[PBEsol] La3Y3Zn3Mg2Al in Imm2: volume = 25.2 Å3/atom
[r2SCAN] Sc4Si3GeO14 in Pm: volume = 11.4 Å3/atom
[LDA] ZnPt2In in Cmcm: volume = 15.4 Å3/atom
[HSE12s] tetragonal niobium germanide (Nb2Ge) in P4/nmm, tetragonal: volume = 16.9 Å3/atom
[HSE06] cubic CmPt2 in Fd-3m, cubic: volume = 19.1 Å3/atom
[r2SCAN] monoclinic CsK3Au2BiSb in Pm, monoclinic: volume = 37.1 Å3/atom
[HSE12s] potassium nitrate-III: volume = 15.8 Å3/atom; vs experimental value: volume = 15.04 Å³/atom (123 K, diffraction)
[rev-vdW-DF2] KTaO3 in Pm-3m, +1% uniaxial strain along [111]: volume = 12.7 Å3/atom; vs experimental value: unstrained KTaO3 (Pm-3m): volume = 12.69 Å³/atom (298 K, diffraction)
[r2SCAN] Al3As2Sb in Imm2: volume = 24.9 Å3/atom
[PET-OMAD-S (machine-learned potential)] tetragonal copper indium chloride (CuInCl4) in I-4, tetragonal: volume = 27.4 Å3/atom
[PBEsol] trigonal MgCd2S2Te in P3m1, trigonal, pressurized to 3 GPa: volume = 25.6 Å3/atom
[HSE06] monoclinic potassium lithium fluoride (K2LiF3) in C2/c, monoclinic: volume = 16.3 Å3/atom